Computed values

[PBE] GeSi₂O₆ [C2, monoclinic]: electron effective mass = 0.53 mₑ
[PET-OMat-S (machine-learned potential)] TaMoN2 [P-6m2] (remark: without LO-TO splitting): highest Γ-point phonon frequency = 541 cm⁻¹
[SevenNet-l3i5 (machine-learned potential)] Ca₃Mg₂ [P4/mbm, tetragonal] (remark: doubtful: it relaxed to a cell whose proportions differ from the given one's by over 8%): frequency of the lowest Γ-point optical mode (negative values denote imaginary frequencies) = 67.63 cm⁻¹
[CHGNet 0.3.0 (machine-learned potential)] lithium nickel oxide (LiNiO₂) [P4/mmm, tetragonal]: elastic stiffness coefficient c44 = 45.98 GPa, Poisson's ratio νH in the Hill approximation = 0.352, vL (polycrystal) = 5.839 km/s, polycrystalline shear wave velocity = 2.790 km/s, Debye temperature (elastic) = 460.4 K
[LDA] lutetium tantalate (LuTaO₄) [P4̄m2, tetragonal]: frequency of the lowest Γ-point optical mode (negative values denote imaginary frequencies) = -130.6 cm⁻¹, mean electronic dielectric constant ε∞ = 5.883, directionally averaged long-wavelength refractive index = 2.425, birefringence (ne − no) = -0.269; vs experimental value: LuTaO4 (M'-type fergusonite, P2/a, P2/c): electronic permittivity = 4.18 (ceramic, 300 K, infrared reflectivity fit)
[SCAN] cubic perovskite lead zirconate (remark: doubtful): harmonic average of the effective mass of holes over crystal directions = 1.589 mₑ
[PBEsol] LiPt [P6̄m2, hexagonal]: bulk resistivity × MFP, basal plane = 7.227 10⁻¹⁶ Ω m², ρ0λ along c = 30.50 10⁻¹⁶ Ω m²
[LDA] HfZr3Se8 [P-4m2], at 0.5 GPa: relative volume variation = -0.545 %